First-principles data

ordered In0.5Ga0.5AlO3(10-10) (P-3m1) (slab thickness = 11.0 Å) was studied in PBEsol, where its conduction band minimum below the vacuum level equals 4.29 eV.

Within PBEsol, a (110) surface slab of InSb (approx. thickness 9 Å, P instead of the outermost Sb) is found to have an average distance from each atom to its closest neighbor of 2.634 Å, a thickness between the outermost atoms of 6.775 Å and a distance from a substituted site to the nearest host atom in the film of 2.547 Å.

Hg3S2Se (I-4m2) was studied in SevenNet-0 (machine-learned potential), where its formation energy per atom equals -0.15 eV/atom.

Within PBEsol, ordered CdS0.5Se0.5 (P-4m2) (biaxially strained by +1.5% in the (001) plane) is found to have a lattice parameter a of 4.278 Å and a c lattice constant of 5.827 Å.

Within HSE06@PBE, RbLaO2(11-20) (R-3m) (slab thickness = 5.6 Å) is found to have a conduction band minimum below the vacuum level of 1.15 eV.

A (010) surface slab of FeTe2 (approx. thickness 9 Å, Se instead of the outermost Te) was studied in PBEsol, where its electron work function equals 4.92 eV.

GaN(10-10) (slab thickness = 11.0 Å) was studied in HSE06@PBE, where its theoretical band gap equals 2.84 eV. As measured, bulk GaN (2H, P63mc) has a band gap of 3.4 eV.

Within PBE, rock salt TaC(110) (Fm-3m) (slab thickness = 9.5 Å) is found to have an electron work function of 3.99 eV. As measured, TaC (Fm-3m) has a work function of 3.7 eV (approximate, in vacuum).

Within PBEsol+D3, a substitutional Si impurity at the Sb site (Si_Sb) (site 3 of 4) in a sheet of Sb6SSe4Te4 (dopant: Si, 16.7%) (remark: doubtful) is found to have an electron work function of 4.79 eV.

Within LDA, the (010) surface of In2Al2PAs3 (Cm) (10.3 Å film) (remark: doubtful: it includes the strain energy of another functional's geometry) is found to have a surface energy of 0.78 J/m².

Sr3ZrHf2O9 (Cmmm) was studied in RPBE, where its formation energy per atom equals -3.28 eV/atom.

As substituting for Se in skippenite (Bi2Se2Te) (R-3m) (7.14% As) was studied in PBE+D3(BJ) (remark: doubtful: the moment doesn't fit the electron count, so bands are partly filled on this k-mesh), where its theoretical largest energy gap near the Fermi level equals 0.424 eV and its theoretical energy gap between occupied and unoccupied states equals 0.000 eV. Experiment gives undoped Bi2Se2Te (alloy, R-3m) a band gap of 0.25 eV (ARPES at 10-80 K).

Within PBE, a (110) surface slab of AlCu (thickness t ≈ 8 Å) (remark: doubtful) is found to have a density of electronic states g(E) within roughly 0.2 eV on either side of the Fermi level of 0.411 states/eV per atom.

Within MACE-MPA-0 (machine-learned potential), a neutral Te vacancy (V_Te) (next to 3 W) in TaWTe4 (P-6m2) (24-atom supercell, elemental reference states) (remark: doubtful: it includes the strain energy of another functional's geometry) is found to have a formation enthalpy of 2.39 eV.

Within PBEsol, Bi2Pd(100) (I4/mmm) (slab thickness = 5.0 Å) is found to have a density of electronic states g(E) within roughly 0.2 eV on either side of the Fermi level of 0.576 states/eV per atom.

ordered PbTe0.5S0.5(110) (P4/mmm) (slab thickness = 6.3 Å) was studied in rev-vdW-DF2 (remark: doubtful: it includes the strain energy of another functional's geometry), where its surface energy equals 0.24 J/m².

Within PBE0, ordered Hf0.25Ti0.75O2 (Pm) is found to have a theoretical band gap of 5.25 eV.

The (010) surface of Ge5SSe2Te2 (Cm) (6.0 Å film) was studied in revTPSS (remark: doubtful: the cell's symmetry or starting geometry may have kept it from a lower structure), where its conduction band minimum below the vacuum level equals 4.42 eV.

ordered AlP0.5As0.5(010) (Cm) (slab thickness = 6.0 Å) was studied in PBE+D3, where its VBM depth below vacuum equals 5.27 eV.

Cs3P2Br9 (P-3m1) was studied in r²SCAN, where its volume per atom equals 34.3 Å³/atom.

Within LDA, cubic perovskite SrSnO3 is found to have a volume per atom of 13.1 Å³/atom. In experiments on SrSnO3 (Pnma), the volume is 13.07 Å³/atom (diffraction).

norsethite BaMgC2O6(11-20) (R-3m) (slab thickness = 7.5 Å) was studied in r²SCAN, where its average distance from each atom to its closest neighbor equals 1.496 Å, its slab thickness between the outermost nuclei equals 7.016 Å and its shortest interatomic distance equals 1.259 Å.

InCu3O2 (R-3m) was studied in MACE-MPA-0 (machine-learned potential), where its elastic stiffness coefficient c11 equals 59.34 GPa, its elastic stiffness coefficient c12 equals 50.03 GPa, its elastic stiffness coefficient c13 equals 29.63 GPa, its elastic stiffness coefficient c33 equals 43.09 GPa and its elastic stiffness coefficient c44 equals -4.95 GPa.

ordered W1.5Mo0.5TaBP (Pm) was studied in PBE, where its density of electronic states g(E) within roughly 0.4 eV on either side of the Fermi level equals 0.471 states/eV per atom and its energy relative to the composition-weighted average of W3Mo3B2P2 and W3Ta3B2P2 in their Amm2 forms equals -11.82 meV/atom.